Fe7(PO4)6 (P-1): calculated and measured properties

Volume
- expt.: 11.43 Å³/atom (diffraction)
- calculated, r2SCAN+U: 11.23 Å³/atom